First-principles data

DFT (r2SCAN) run on Nb-In compound Nb₅In₂ [C2/m] finished: average volume per atom = 19.0 Å^3/atom
a hydrogen-like model (on r2SCAN+rVV10's band mass) run on CdIn₂SiAs₄ [I4̄2m], C substituting for As (remark: a hydrogen-like estimate) finished: depth of the deepest C level = 0.02 eV, C acceptor level above the valence band maximum = 0.02 eV
DFT (r2SCAN) run on CsCl-type YRh, dilute solid solution of antimony finished: solution energy of Sb on the Rh site = -0.81 eV, heat of solution of antimony on the rhodium sublattice at the solubility limit = 1.67 eV, relaxation volume of Sb on the Rh site = 13.5 Å³, Sb_Rh–vacancy binding energy = 0.28 eV
r2SCAN+rVV10 run on BaLaAlO4 [P212121] finished: E_f = -3.47 eV per atom
DFT (r2SCAN) run on barium silver fluoride (BaAg₂F₄) [Pnma] finished: average volume per atom = 16.1 Å^3/atom
r2SCAN with the RPA's correction run on calcite-type aluminium orthoborate, neutral Al vacancy finished: RPA-corrected aluminum vacancy formation energy = 15.19 eV
DFT (r2SCAN) run on PdCd₈Zn₇Si₁₆P₃₂ [I4̄] finished: bulk modulus = 88 GPa
an optimally tuned hybrid with spin-orbit coupling run on monoclinic digallium triselenide finished: theoretical bandgap energy = 2.50 eV [experiment: band gap 2.04 eV (β, 77 K, indirect, electroabsorption)]
DFT (r2SCAN) run on Ir-Cu compound IrCu₃ [Pnma] finished: average volume per atom = 12.3 Å^3/atom
DFT (r2SCAN) run on dysprosium tungsten oxide (Dy₆WO₁₂) [R3̄] (remark: 4f moments left out) finished: magnetization M = 0.00 μB/atom
DFT (r2SCAN) run on HfF4 [I4/mmm], no spin finished: average volume per atom = 13.2 Å^3/atom [experiment: HfF4 (C2/c): volume 11.89 Å³/atom (diffraction)]
r2SCAN+rVV10 run on lithium metahafnate [C2/m] finished: theoretical bandgap energy = 4.59 eV
RPBE run on (110)-oriented B2 PdAl surface finished: E_ads(O) from RPBE = -0.365 eV
DFT (r2SCAN) run on wurtzite AlN [P63mc] finished: equilibrium crystal shape (ECS) flatness = 1, fractional area of the dominant set of symmetry-equivalent faces on the Wulff polyhedron = 38 %, mean surface energy of the equilibrium morphology = 2.764 J m-2, 5 nm particle formation energy = -1.398 eV per atom
DFT (r2SCAN) run on MnAl2O4 spinel [Fd-3m] finished: E_f = -2.93 eV per atom [experiment: formation enthalpy -2100.4 kJ/mol (cubic, 298 K)]
r2SCAN+U run on (011)-oriented double perovskite Ca₂NiWO₆ surface finished: E_surf = 1.28 J m-2
r2SCAN+rVV10 run on SbAs₃Se₆ [P2₁] finished: bulk modulus = 20 GPa
DFT (r2SCAN) run on zirconium telluride (Zr₅Te₄) [I4/m], (120) surface plane finished: E_surf = 0.64 J m-2
DFT (r2SCAN) run on Bi2Nb3S6 [P63/mcm] finished: bulk modulus = 73 GPa
HSE06+D3 run on InGeSe [R3̄m] finished: average volume per atom = 26.3 Å^3/atom
r2SCAN+rVV10 run on In₂GeSe [I4̄2d] finished: D_calc = 5.42 g/cm3, formation energy with respect to competing phases = 15 meV/atom, cohesive energy (E_coh) = 3.33 eV per atom
r2SCAN+U+rVV10 run on Cu7FeV8O32 [Cm] (remark: the magnetic order is undecided) finished: magnetization M = 0.10 μB/atom
DFT (r2SCAN) run on Ce-Ni-Zn compound CeNi₄Zn [P6̄m2], (213̄1) surface plane finished: E_surf = 1.73 J m-2
DFT (r2SCAN) run on barium aluminum silicide (Ba₄AlSi₃) [Pmm2], Zn interstitial defect finished: binding energy of an extra zinc atom to the host lattice = -0.72 eV, insertion voltage for a single Zn atom = -0.36 V, volume change on inserting one Zn atom = 19.3 Å³, net spin moment change of the simulation cell after inserting one zinc atom = -3.34 μB